When TaRhNi2 [P4/mmm] is calculated with DFT-LDA (remark: doubtful: it includes the strain energy of another functional's geometry), the energy of formation is -0.46 eV per atom.

When C20H14N2S6 [P2_1/c] (under 1.5 GPa pressure) is calculated with HSE06+D3(BJ), the volume is 10.6 Å³ per atom. As measured, C20H14N2S6 (P21/c) at ambient pressure has a volume of 12.11 Å³/atom (271 K, diffraction).

We ran DFT-LDA on Co2NiGa [P4/mmm] (↑↓↑↓ spin order) and found that its net moment is 0.00 μB per atom.

When Pt3SSe5 [P31m] (+1% uniaxial strain along [11-20]) is calculated with DFT-LDA, the calculated band gap is 0.00 eV.

When PbAl2ZrO6 [Amm2] is calculated with GGA-PBEsol (remark: doubtful), the hole mass (harmonic mean over directions) is 1.239 m_e.

When Fe4CoNi3 [P4mm] is calculated with MEAM (force field), the volume is 11.4 Å³ per atom.

When InAl2Ga2Sb5 [Cm] (Cm order) is calculated with PET-OMat-S (machine-learned potential), the bulk modulus is 43 GPa.

We ran GGA-PBEsol on NiTe5 [Cmmm] and found that its energy of formation is -0.02 eV per atom.

We ran rVV10 on Co5CuAl4 [P4/mmm] (under 10 GPa pressure) and found that its volume is 11.1 Å³ per atom.

We ran PET-OMat-S (machine-learned potential) on BaTiP2 [P4/nmm] (remark: without LO-TO splitting) and found that its top optical phonon is 434 cm⁻¹.

We ran GGA-PBEsol on Cr4AgHgSe8 [F-43m] and found that its net moment is 0.79 μB per atom.

We ran PET-OMAD-S (machine-learned potential) on CsCN [Cc] (under 0.5 GPa pressure) and found that its shear modulus (Hill average) is 3.41 GPa, its Young's modulus (Hill average) is 9.52 GPa, its Poisson's ratio (Hill average) is 0.394, its longitudinal speed of sound in a polycrystal is 2.531 km/s, its transverse speed of sound in a polycrystal is 1.058 km/s and its elastic Debye temperature is 116.2 K.

We ran HSE06 hybrid DFT on FeCuP2O6 [R3] and found that its largest spin moment on one atom is 4.105 μB.

We ran GGA-PBEsol on CaLa3Rh2Si2 [P1] and found that its volume is 23.9 Å³ per atom.

We ran HSE06 hybrid DFT on Y6WS12 [R-3] (-0.8% biaxial strain in the (0001) plane) and found that its calculated band gap is 1.27 eV.

When CuNCO [Cm] (+2.4% uniaxial strain along [010]) is calculated with GGA-PBEsol (remark: doubtful), the hole mass (harmonic mean over directions) is 3.014 m_e.

When Sr3Ni2O5 [Cmmm] is calculated with DFT-LDA (remark: doubtful: it includes the strain energy of another functional's geometry), the energy of formation is -2.40 eV per atom.

When Cs2Ca2PAs [I-4m2] is calculated with GGA-PBEsol, the mean electron mass is 0.51 electron masses.

We ran HSE06 hybrid DFT on KTaO3 [Cmmm] and found that its calculated band gap is 3.66 eV. Experiment gives KTaO3 (Pm-3m) a band gap of 3.6 eV (powder, diffuse reflectance absorption spectroscopy).

We ran rVV10 on C14H8Hg2I4S6 [P-1] (+2.25% biaxial strain in the (001) plane) and found that its volume is 18.3 Å³ per atom. As measured, unstrained C14H8Hg2I4S6 (P-1) has a volume of 17.91 Å³/atom (100 K, diffraction).

When SrCa3Hf4Sb8 [R-3m] (under 4 GPa pressure) is calculated with r2SCAN meta-GGA, the density of states within about 0.4 eV of the Fermi level is 0.193 states/eV per atom.

When rock-salt ScN [Fm-3m] (+1.5% biaxial strain in the (110) plane) is calculated with OFR2, the energy relative to the unstrained cell is 7.151 meV/atom and the mean in-plane stress, positive in tension is 7.073 GPa.

We ran r2SCAN meta-GGA on Au7Ag2In2 [C2/m] ([001] axis strained uniaxially by -0.5%) and found that its volume is 19.3 Å³ per atom.

When BaPb3S4 [Cmmm] is calculated with PET-OMat-S (machine-learned potential), the shear modulus (Hill average) is 25.69 GPa, the Young's modulus (Hill average) is 65.94 GPa, the Poisson's ratio (Hill average) is 0.283, the longitudinal speed of sound in a polycrystal is 3.641 km/s, the transverse speed of sound in a polycrystal is 2.002 km/s and the elastic Debye temperature is 216.9 K.

When Cs2BaCd2S4 [C2/m] is calculated with PET-MAD-S 1.6 (machine-learned potential), the energy of formation is -1.43 eV per atom.

When ScO2 [P4_2/mnm] is calculated with RPA@r²SCAN, the energy of formation is -2.73 eV per atom.

When Sn3Sb2Se6 [P-31m] (sheared by +2.25% between the [11-20] and [0001] axes) is calculated with r2SCAN meta-GGA, the mean distance to the nearest neighbour is 2.913 Å, the shortest distance from Sb to its first shell of neighbours is 2.880 Å and the longest distance from Sb to its first shell of neighbours is 2.911 Å.

We ran r2SCAN meta-GGA on Nb2TaVGe2 [Immm] and found that its bulk modulus is 189 GPa.

We ran HSE06+D3 on C5H14ClN3 [P2_1/c] (under 6 GPa pressure) and found that its volume is 6.8 Å³ per atom. As measured, C5H14ClN3 (P21/c) at ambient pressure has a volume of 8.91 Å³/atom (120 K, diffraction).

When Sr4Ni5Pd3Sn2Ge6 [Fmm2] (using the Sr4Pd3Au5Sn2Ge6 cell parameters) is calculated with r2SCAN meta-GGA, the calculated band gap is 0.00 eV.

We ran GGA-PBEsol on CaCoPd2Ga4 [R-3m] and found that its density of states within about 0.2 eV of the Fermi level is 0.489 states/eV per atom, its spin polarisation near the Fermi level is -11.96 % and its largest spin moment on one atom is 0.461 μB.

We ran HSE06 hybrid DFT on Ca2HFBr2 [P-4m2] and found that its mean electron mass is 0.55 electron masses.